Within r2SCAN, RhCa5 (space group #62) is found to have a volume per atom of 34.4 Å³/atom.
GaZn3La (space group #107) was studied in r2SCAN, where its volume per atom equals 19.4 Å³/atom.
Within r2SCAN+rVV10, Hg4TeSeS2 (space group I-4) is found to have a volume per atom of 28.6 Å³/atom.
Ga2ZnSiP4 (space group #121) was studied in r2SCAN+rVV10, where its volume per atom equals 19.4 Å³/atom.
HgTmKS3 (space group #63) was studied in r2SCAN+rVV10, where its volume per atom equals 24.9 Å³/atom.
Within r2SCAN+rVV10, Hg4CdGa2Te8 (space group I-4m2) is found to have a volume per atom of 33.1 Å³/atom.
chalcopyrite ZnSiSb2 was studied in r2SCAN+rVV10, where its volume per atom equals 27.1 Å³/atom.
BaAlH5 (space group Pna21) was studied in r2SCAN, where its volume per atom equals 11.7 Å³/atom.
ordered Sb2Te2.5Se0.5 (space group #10) was studied in r2SCAN+rVV10, where its volume per atom equals 32.0 Å³/atom.
Within HSE06, ScRbO2 (space group #194) is found to have a volume per atom of 14.6 Å³/atom. When it is measured, the volume is 14.63 Å³/atom (diffraction).
Within r2SCAN+rVV10, SnHgAg2Te2S2 (space group #5) is found to have a volume per atom of 28.2 Å³/atom.
Ga6Ta18BC5 (space group #12) (without spin polarization) was studied in r2SCAN, where its volume per atom equals 14.7 Å³/atom.
Within PBEsol, CoMoB (space group #62) is found to have a volume per atom of 10.0 Å³/atom. As measured, it has a volume of 10.39 Å³/atom (diffraction).
Mg4OF6 (space group #137) was studied in r2SCAN, where its volume per atom equals 10.3 Å³/atom.
Hf3GaN2 (space group #194) was studied in PBEsol, where its volume per atom equals 13.8 Å³/atom.
NaDyW2O8 (sodium dysprosium tungstate) (space group #82) was studied in HSE06, where its volume per atom equals 12.7 Å³/atom.
chalcopyrite copper aluminum diselenide was studied in HSE06, where its volume per atom equals 21.9 Å³/atom. Experimentally, it has a volume of 21.54 Å³/atom (diffraction).
Zr7TiMo16O64 (space group C2/m) was studied in rev-vdW-DF2, where its volume per atom equals 16.2 Å³/atom.
SnAg4Se5 (space group #1) was studied in r2SCANh, where its volume per atom equals 27.3 Å³/atom.
Within r2SCAN+rVV10, MoCd7Hg24Se32 (space group #8) is found to have a volume per atom of 28.9 Å³/atom.
Sr8Bi11TaO38 (space group P2) was studied in r2SCAN, where its volume per atom equals 15.8 Å³/atom.
Ir19La5P12 (space group #189) was studied in PBEsol, where its volume per atom equals 15.5 Å³/atom.
Tl4Si5O12 (space group #15) was studied in r2SCAN, where its volume per atom equals 16.9 Å³/atom. In the lab, it shows a volume of 16.57 Å³/atom (293 K, diffraction).
ZrYSb (space group #139) was studied in r2SCAN, where its volume per atom equals 25.4 Å³/atom.